vdW-DF-cx gives Ga4TeSe3 in P3m1 (+1.2% uniaxial strain along [11-20]) an atomic volume of 26.9 Å³/atom. PET-OMAD-S (machine-learned potential) gives CdSb in Pbca (ε<sub>biax</sub> = +0.5% in the (001) plane) an atomic volume of 28.4 Å³/atom. As measured, unstrained CdSb (Pbca) has a volume of 28.46 Å³/atom (diffraction).